Computed values

Ti3Ru (Fm-3m) | DFT (r2SCAN) (remark: doubtful) | largest local magnetic moment (spin contribution): 1.237 μ_B
lanthanum yttrium oxide La7YO12 (Pm, #6), +1.6% isotropic strain within the (001) plane | PET-OMat-S (machine-learned potential) | V/N: 16.1 Å^3/atom
Al4P3Bi (I-42m) | SOGGA11 | calculated energy gap: 0.42 eV
Al2B6P2Sb5As (Cm) | DFT (r2SCAN) | average DOS within approximately ±0.4 eV of the Fermi level: 0.096 states/eV per atom
Zn4TeSSe2 (Cm) | hybrid DFT (HSE06) (remark: doubtful: it includes the strain energy of another functional's geometry) | total energy with respect to the Pm configuration with 62% unlike-atom pairs: -6.843 meV per atom
Ag-Au-Sn compound Ag7Au2Sn3 (P3m1, #156) | DFT (r2SCAN) | average DOS within approximately ±0.4 eV of the Fermi level: 0.295 states/eV per atom
titanium vanadium aluminum nitride Ti3VAl2N2 (P-6m2, #187) | MACE-MPA-0 (machine-learned potential) | speed of sound (shear waves, polycrystal): 4.995 km s⁻¹ | Debye characteristic temperature from elastic data: 704.2 K
carborundum (P3m1, #156) | TPSS (remark: doubtful: it includes the strain energy of another functional's geometry) | relative energy E_rel (reference: P63mc structure): 0.93 meV per atom
Co3AsO8 (R-3m, #166), at 20 GPa | revTPSS | average DOS within approximately ±0.4 eV of the Fermi level: 0.551 states/eV per atom | spin polarisation near the Fermi level: -76.36 % | largest local magnetic moment (spin contribution): 0.525 μ_B
hexagonal uranous-uranic oxide, Amm2 symmetry before relaxation | HSE12s (remark: doubtful) | calculated energy gap: 0.00 eV [expt.: U3O8 (Amm2): band gap 1.89 eV (film, UV-vis spectroscopy)]
Ag-Zn-Al compound Ag2Zn5Al (Pbam, #55), +1% isotropic strain within the (010) plane | vdW-DF2 | average DOS within approximately ±0.4 eV of the Fermi level: 0.296 states/eV per atom
ZrB12 (Fm-3m) | DFT (LDA) | calculated energy gap: 0.00 eV [expt.: band gap 0 eV (a metal, no gap)]
ZrGe (F-43m) | hybrid DFT (HSE06) | calculated energy gap: 0.53 eV [expt.: ZrGe (Pnma): band gap 0 eV (metallic, no gap)]
lithium silver tantalum selenide LiAg2TaSe4 (P-42m, #111) | hybrid DFT (HSE06) | V/N: 30.9 Å^3/atom
Ca3Au2Mg2Sb4 (P-3m1) | MACE-MPA-0 (machine-learned potential) | V/N: 27.2 Å^3/atom
Ag3Ti3Hf3Hg2Mg (Cmm2, #35), +0.5% [010] uniaxial strain | DFT (r2SCAN) | average DOS within approximately ±0.4 eV of the Fermi level: 0.562 states/eV per atom | energy difference ΔE with respect to the unstrained lattice: 0.065 meV per atom | uniaxial stress (tension positive): 0.338 GPa
Lu2CCl2 (R-3m, #166) | r2SCAN+D4 | conduction-band effective mass: 0.51 m_e
Fe-Pt-Pd-Ni compound Fe3PtPd2Ni2 (Amm2, #38), +1% isotropic strain within the (010) plane | PET-OMat-S (machine-learned potential) | V/N: 13.3 Å^3/atom
Cu3LiNaKP2 (R3m, #160) | SOGGA11-X | calculated energy gap: 2.86 eV
ordered In0.4Ga0.6P0.8Sb0.2 (Cm, #8) | DFT (r2SCAN) | enthalpy of formation: -0.37 eV per atom
potassium azide (R-3m, #166) | hybrid DFT (HSE06) | conduction-band effective mass: 1.00 m_e
WMo2TaO8 (P2/m), +2.25% shear strain between [100] and [001] | hybrid DFT (HSE06) | calculated energy gap: 0.00 eV
tantalum niobium tungsten selenide TaNb2WSe8 (P-6m2, #187) | r2SCAN+rVV10 | unit cell dimension a: 3.421 Å | c-axis lattice parameter: 26.06 Å | ρ: 7.432 g/cm³ | average nearest-neighbor distance: 2.583 Å
Mn-Al-Sn compound Mn3Al2Sn (Cmmm, #65) | DFT (PBEsol) | ρ: 6.725 g/cm³ | average nearest-neighbor distance: 2.610 Å | unit cell dimension a: 3.907 Å | unit cell dimension b: 11.70 Å | c-axis lattice parameter: 3.646 Å | average distance from the Sn site to its 12 nearest neighbors: 2.731 Å